Calculated properties

## orthorhombic Be$_{4}$SO$_{3}$ (Amm2), under biaxial strain of -2% in the (001) plane
optB86b-vdW results
calculated smallest direct gap: 2.869 eV

## tetragonal AgCuZnTiSe$_{4}$ (I-4)
GW (G0W0@HSE06) results
calculated smallest direct gap: 2.131 eV

## orthorhombic strontium calcium palladium oxide SrCaPd$_{2}$O$_{6}$ (Amm2)
DD-PBE0 results
calculated smallest direct gap: 1.900 eV

## orthorhombic cadmium mercury magnesium sulfide Cd$_{2}$HgMgS$_{4}$ (Pmm2)
PBEsol results
calculated smallest direct gap: 0.945 eV

## RbKMgCl4 (I4mm)
DD-r²SCANH results
calculated smallest direct gap: 8.757 eV

## CdHg2Zn2S5 (R3m)
HSE06 results
calculated smallest direct gap: 1.485 eV

## hexagonal radium strontium bromide Ra$_{2}$SrBr$_{6}$ (P-62m)
PBE0 results
calculated smallest direct gap: 5.461 eV

## gamma-CuI (F-43m)
LAK results
calculated smallest direct gap: 1.665 eV
experiment: band gap = 2.95 eV

## rhombohedral rubidium yttrium gallium bromide Rb$_{2}$YGaBr$_{6}$ (R-3)
HSE06 results
calculated smallest direct gap: 4.309 eV

## hexagonal scandium silver oxide ScAgO$_{2}$ (P6$_{3}$/mmc), external pressure of 4 GPa
mTASK results
calculated smallest direct gap: 3.832 eV

## SbS2 (C2), on the lattice of AsS2
DSH results
calculated smallest direct gap: 1.723 eV

## monoclinic cesium rubidium iridium oxide CsRb$_{2}$Ir$_{3}$O$_{6}$ (Cm)
r²SCAN results
calculated smallest direct gap: 2.210 eV